Calculated properties

Task: estimate the SevenNet-0 (machine-learned potential) result for cubic CrCl3 in Pm-3m (remark: not the ground state).
Answer: volume 27.3 Å³/atom
In the lab, CrCl3 (P3212) shows a volume of 22.60 Å³/atom (diffraction).

Q: What does PBEsol give for orthorhombic YCu2BiO2Se2 in Cmm2 (pressurized to 5 GPa)?
A: The volume is 15.5 Å³/atom.

Q: What does r²SCAN give for orthorhombic Cs2PdF3I in Amm2?
A: The volume is 26.6 Å³/atom.

Task: estimate the LDA+SOC result for orthorhombic Hf3Co6B3Si2Ge in Fmm2 (-1.5% biaxial strain parallel to (001)).
Answer: volume 11.1 Å³/atom

Q: What does MACE-MPA-0+D3(BJ) (machine-learned potential) give for trigonal SrRuTeO6 in P312?
A: The volume is 14.4 Å³/atom.

Q: What does r²SCAN give for hexagonal Zr3O in P6322 (-0.5% biaxial strain parallel to (0001))?
A: The volume is 17.9 Å³/atom.
In the lab, unstrained Zr3O (R-3c) shows a volume of 17.83 Å³/atom (diffraction).

Task: estimate the r²SCAN+rVV10 result for triclinic Sn3Ge3Cl16 in P1 (under uniaxial strain of +1.5% in the [100] direction).
Answer: volume 26.2 Å³/atom

Task: estimate the r²SCAN result for MoCo2Ni in P4/mmm.
Answer: volume 11.4 Å³/atom

Q: What does PBEsol give for Fe3Si2 in R-3m (-1.5% biaxial strain in the (0001) plane)?
A: The volume is 11.8 Å³/atom.

Task: estimate the r²SCAN+D3(BJ) result for MoTe2 in P21/m (at 2 GPa).
Answer: volume 24.4 Å³/atom
In experiments on MoTe2 (P63/mmc) at ambient pressure, the volume is 24.96 Å³/atom (diffraction).

Task: estimate the r²SCAN result for monoclinic Ag2CuAu9 in C2/m.
Answer: volume 17.1 Å³/atom

Q: What does PBEsol give for tetragonal LaCuTiO4 in P4/nmm (pressurized to 9 GPa)?
A: The volume is 11.5 Å³/atom.

Q: What does PBEsol give for monoclinic KAuCl4 in C2/c?
A: The volume is 27.4 Å³/atom.
Experiment gives KAuCl4 (P21/c) a volume of 27.61 Å³/atom (diffraction).

Task: estimate the SevenNet-0 (machine-learned potential) result for cubic ReCo2Si in Fm-3m.
Answer: volume 11.7 Å³/atom

Q: What does PBEsol give for orthorhombic SrYNaSe3 in Cmcm?
A: The volume is 25.8 Å³/atom.

Task: estimate the r²SCAN-L result for Cd3In in Pm-3m (+1.6% biaxial strain in the (001) plane).
Answer: volume 23.6 Å³/atom

Task: estimate the rVV10 result for monoclinic C2H6Cu in P21/c.
Answer: volume 8.0 Å³/atom

Task: estimate the r²SCAN result for rhombohedral Sn5S2Se2Te in R3m (pressurized to 0.5 GPa).
Answer: volume 27.2 Å³/atom

Q: What does r²SCAN+rVV10 give for tetragonal Ru3CoNiAl5 in P4mm?
A: The volume is 12.6 Å³/atom.

Task: estimate the Hartree-Fock result for tetragonal Ba2UCuO6 in I4/m.
Answer: volume 15.5 Å³/atom

Task: estimate the r²SCAN result for cubic ZrNbMn4 in F-43m (ferromagnetic alignment) (remark: doubtful).
Answer: volume 14.3 Å³/atom

Task: estimate the PBEsol result for orthorhombic YNiO3 in Pnma.
Answer: volume 10.3 Å³/atom

Q: What does HSE06+D3 give for monoclinic Hf4TiSSe9 in Cm?
A: The volume is 24.6 Å³/atom.

Q: What does PBEsol give for monoclinic Li2HgSnSSe3 in Cm?
A: The volume is 25.0 Å³/atom.